DFT results

r2SCAN+rVV10 gives Pm6ZnS4 [Cmcm] a formation energy of -1.8 eV per atom.
r²SCAN gives shandite Co3In2S2 a modulus of rigidity of 56 GPa and an E of 138 GPa.
r2SCAN, for its lowest face gives CuTlAs [P4/nmm, #129] a γs of 0.12 J m-2 and a work function of 3.44 eV.
r²SCAN gives MgPt3Ga3 [R-3, #148] a modulus of rigidity of 54 GPa and an E of 143 GPa.
HSE06 gives AgBiW2O8 [C2/m, #12] a net spin moment of 0.0 μB/atom.
r²SCAN predicts that PaSc2Fe [Cmcm] has a calculated bandgap of 0.0 eV.
r2SCAN+rVV10 gives Ba4AsSBr2 [P2/m, #10] a ρ_calc of 4.75 g/cc, a signed distance to the hull of all other phases (positive above) of 0 meV/atom, a cohesive energy per atom of 4.29 eV per atom and a DOS at the Fermi level of 0.30 per eV per atom.
r²SCAN predicts that Zr5TaC6 [C2/m, #12] has a modulus of rigidity of 190 GPa and an E of 454 GPa.
r²SCAN predicts that NaInTi(PO4)2(SO4) [Cc, #9] has a ρ_calc of 3.29 g/cc, a signed distance to the hull of all other phases (positive above) of 41 meV/atom and a cohesive energy per atom of 5.19 eV per atom.
the bands' velocities (r2SCAN, with PBEsol's spin-orbit correction) gives La3PbC [Pm-3m] a plasma frequency (r2SCAN, with any SOC correction) of 2.90 eV.
r²SCAN gives NaHoSe2 [R-3m] a ρ_calc of 5.69 g/cc and a signed distance to the hull of all other phases (positive above) of -147 meV/atom.
r²SCAN predicts that Rb2BaO2 [Pbcn, #60] has a net spin moment of 0.0 μB/atom.
Boltzmann equation in the hybrid HSE06 predicts that CuV2O6 [P-1, #2] (remark: without scattering by spins) has a lattice thermal conductivity anisotropy ratio κ_max/κ_min at 300 K (BTE, HSE06) of 2.76, a smallest principal value of the HSE06 BTE lattice thermal conductivity tensor at 300 K of 2.36 W m-1 K-1 and an average lattice thermal conductivity at 300 K (HSE06) of 4.47 W m-1 K-1.
r²SCAN gives BaMgO2 [P3_121, #152] a static εr of 12.
r²SCAN predicts that GdAsTe [Pnma, #62] has an atomic volume of 26 A^3/atom. In experiments on it, the volume is 25.32 Å³/atom (153 K, diffraction).
HSE06 with spin-orbit coupling, on the junction's k-mesh gives BiSb3S6 [P21/m] (plane: (0 0 1), donors: 5, acceptors: 5, bias: 0.3, permittivity: 12) a calculated band gap of the junction material with spin-orbit coupling of 1.24 eV.
HSE06 predicts that CuCd2GaS4 [Cm, #8] has a HSE06 maximum zone-center phonon frequency without the non-analytical term correction of 353 1/cm, a maximum IR mode intensity calculated with HSE06 of 406 km/mol per formula unit, a ΣI_IR/V (all modes, HSE06) of 10.80 km/mol per Å³, a strongest IR line intensity normalized to the sum of all IR intensities, calculated with HSE06 of 20 % and a strongest IR-active phonon frequency from the HSE06 hybrid functional of 262 1/cm.
r²SCAN predicts that ZrMnFe [Amm2, #38] has a ρ_calc of 7.15 g/cc, a signed distance to the hull of all other phases (positive above) of 43 meV/atom, a cohesive energy per atom of 4.67 eV per atom and a DOS at the Fermi level of 0.60 per eV per atom.
HSE06 gives YAl7N8 [Cm, #8] a formation energy of -1.4 eV per atom.
G0W0 from r2SCAN predicts that BaS3 [P-42_1m, #113] has a G₀W₀ valence-band complexity factor of 0.9, a G0W0 hole effective mass along the lightest direction of 1.43 mₑ, a G0W0 hole effective mass along the heaviest direction of 1.91 mₑ, an assured Fermi surface complexity factor for holes from G0W0 of 0.9 and an assured hole density-of-states effective mass (G0W0) of 1.64 mₑ.
r2SCAN+rVV10 predicts that In7Te10(10-10) [R32, #155] (remark: perhaps lowered by a distortion) has an E_surf of 0.4 J m-2.
anisotropic Eliashberg theory in r2SCAN gives Y3SnN2 [P63/mmc] an anisotropic Eliashberg Tc (r2SCAN) of 0.1 K.
r²SCAN predicts that Y4Ni2GaGe4(201) [C2/m, #12] (spin-paired calculation) has an E_surf of 1.2 J m-2.
r2SCANh predicts that Ti2Si2O7 [C2/m, #12] has a max. atomic moment of 0.70 Bohr magnetons, a μ_0M_s of 0.00 T and an E(lowest non-FM order) − E(FM) of -4 meV per magnetic atom.